Simulation summary

- BaSrO2 [R-3m]: HSE06 calculated least direct gap 4.00 eV, calculated band gap with spin-orbit coupling 3.95 eV
- CaAg2S2 [P-3m1, No. 164]: HSE06 calculated least direct gap 1.87 eV, calculated band gap with spin-orbit coupling 1.83 eV
- β-Sr2CrO4: r²SCAN+U calculated least direct gap 1.99 eV [measured: Sr2CrO4 (I4/mmm): band gap = 0.3 eV (film, in-plane optical conductivity)]
- CsRbGeO3 [C2/m]: HSE06 calculated least direct gap 5.11 eV, calculated band gap with spin-orbit coupling 5.09 eV
- HfZrO4 [P2_1, No. 4]: GW (G0W0@r²SCAN) calculated least direct gap 6.25 eV, quasiparticle weight at valence top 0.77, quasiparticle weight at conduction bottom 0.82, calculated band gap with spin-orbit coupling 6.06 eV, calculated least direct gap with spin-orbit coupling 6.23 eV
- BaIr2F12 [P-1, No. 2]: r²SCAN+rVV10 calculated least direct gap 0.50 eV, calculated band gap with spin-orbit coupling 0.28 eV
- Cs3LaP2S8 [P21]: r²SCAN+rVV10 calculated least direct gap 2.37 eV
- CaSi2O5 [P-1]: HSE06 calculated least direct gap 7.18 eV, calculated band gap with spin-orbit coupling 6.94 eV